| Formula | Symmetry | System | Theory | Remark | Result | observed |
|---|---|---|---|---|---|---|
| Mn3Ge | P63/mmc | (0001) surface, 8.2 Å film | r²SCAN | doubtful | work function 4.5 eV | - |
| delafossite AgInO2 | R-3m | Li substituting for Ag, 1 in 7 | mBEEF | doubtful: it includes the strain energy of another functional's geometry | substitution energy -2.3 eV | - |
| TaMoS3Te | P2/m | Sb substituting for Mo, 1 in 4 | r2SCAN+rVV10 | - | substitution energy 3.9 eV | - |
| MgScCuZn | F-43m | (110) surface, 4.5 Å film | HSE06 | doubtful: it includes the strain energy of another functional's geometry | surface energy 1.2 J/m² | - |
| Sn6Te3Se2 | C2/m | - | HSE06 | doubtful: it includes the strain energy of another functional's geometry | energy of mixing from Sn6Se5 and Sn6Te5 in the C2/m structure -6.958 meV/atom | - |
| Na2In2AsP | P-1 | - | SevenNet-l3i5 (machine-learned potential) | - | shear modulus (Hill average) 10.69 GPa; Young's modulus (Hill average) 27.94 GPa; highest zone-centre vibration of the computed cell 236.2 cm⁻¹; energy of mixing from NaInP and NaInAs in the C2/m structure -3.023 meV/atom; Poisson's ratio (Hill average) 0.307; longitudinal speed of sound in a polycrystal 3.140 km/s | - |
| Sc2LiGa2 | P4/mbm | - | PBEsol | - | formation energy -0.5 eV per atom | - |
| Fe4CoPt3(100) slab | I4/mmm | d_slab = 5.6 Å | HSE06 | doubtful: it includes the strain energy of another functional's geometry | surface energy 2.0 J/m² | - |
| Chevrel-phase Mo3Te4 | - | Mn substitutional on Mo, 1/12 substitution | HSE06 | - | calculated widest gap near the Fermi level 0.832 eV; calculated gap between filled and empty levels 0.000 eV | undoped Mo3Te4 (hR15, R-3): band gap 0 eV (a metal, no gap) |
| Ca4Sn3GeN8 | R-3m | neutral Ca self-interstitial, 32-atom host supercell | r²SCAN | - | largest shift of a host atom 1.620 Å | - |
| ZrTiGe2O8 | Cm | - | optB88-vdW | - | calculated widest gap near the Fermi level 2.669 eV; calculated gap between filled and empty levels 2.669 eV | - |
| ZrGe2O6 | P-31m | - | PBEsol | - | calculated smallest direct gap 3.707 eV | - |
| Ti2Mo3Si3 | Ibam | - | vdW-DF3-opt1 | doubtful: it includes the strain energy of another functional's geometry | formation energy -0.6 eV per atom | - |
| La2Cu2Ga | C2/m | neutral vacancy on the La sublattice, 35-atom host supercell, chemical potentials taken from the elemental phases | HSE06 | doubtful: it includes the strain energy of another functional's geometry | formation energy 1.2 eV | - |
| Sc4GaTe2Se | P2/m | neutral Te vacancy (site 1 of 2), 32-atom cell | r²SCAN | - | density of states within about 0.4 eV of the Fermi level 0.434 states/eV per atom | - |
| Ba6Ni5O15 | R32 | As substitutional on Ni (site 2 of 3), 1/5 substitution | PBEsol+U | - | net spin moment of the cell 3 μB; largest spin moment on one atom 1.751 μB | - |
| Fe2Pd6Ag(100) slab | C2/m | d_slab = 8.1 Å | HSE06 | doubtful: it includes the strain energy of another functional's geometry | surface energy 1.5 J/m² | - |
| TiVO4 | C2/m | (001) surface, 6.2 Å film | AM05 | - | magnetic moment 0.2 μB per atom | - |
| Ca2ZnGa7 | P-4m2 | neutral Ga-on-Ca antisite, 30-atom cell | r²SCAN | - | density of states within about 0.4 eV of the Fermi level 0.244 states/eV per atom | - |
| AgCuO2 | P21/c | (010) surface, 4.9 Å film | PBEsol | - | calculated band gap 0.0 eV | - |
| TaCrAlC(10-10) slab | P6_3mc | d_slab = 10.3 Å | PBEsol | - | density of states within about 0.2 eV of the Fermi level 0.740 states/eV per atom; spin polarisation near the Fermi level 2.84 %; largest spin moment on one atom 2.017 μB | - |
| La7YHf6 | Amm2 | - | r²SCAN | - | volume 30 Å³ per atom | - |
| La7Bi2SbN2 | I4/mmm | Fe substitutional on Bi, 1/4 substitution | PET-OMat-S (machine-learned potential) | - | substitution energy 4.0 eV | - |
| KPF6(11-20) slab | R-3 | d_slab = 14.6 Å | PBEsol+D3 | - | ionization energy 9.1 eV | - |
| MnAu4Ag(101) slab | P4/mmm | d_slab = 9.4 Å | r²SCAN | not the ground state | surface energy 1.2 J/m² | - |
| stishovite (SiO2) | P42/mnm | - | DD-RSH-CAM | - | calculated band gap 9.7 eV | optical gap 8.75 eV (single crystal, 290 K, optical absorption threshold) |
| HfTiSe3Te | P3m1 | Bi substitutional on Te, 1/4 substitution | rev-vdW-DF2 | doubtful: it includes the strain energy of another functional's geometry | substitution energy 1.3 eV | - |
| Cu8In(100) slab | I4/mmm | d_slab = 7.8 Å | r2SCAN+D3(BJ) | doubtful | density of states within about 0.2 eV of the Fermi level 0.261 states/eV per atom | - |
| SnSi15 | P3m1 | neutral Si vacancy (site 11 of 15), 64-atom cell, Sn-rich | HSE06 | doubtful: it includes the strain energy of another functional's geometry | formation energy 3.1 eV | - |
| BaCuSnSb(001) slab | Cmcm | d_slab = 12.0 Å | HISS | - | work function 3.6 eV | - |
| CrRh(100) slab | Cmmm | d_slab = 5.7 Å | HSE06 | - | work function 4.6 eV | - |
| Ta4AlGe | P4/mcc | - | HSE06 | - | density of states within about 0.4 eV of the Fermi level 0.443 states/eV per atom | - |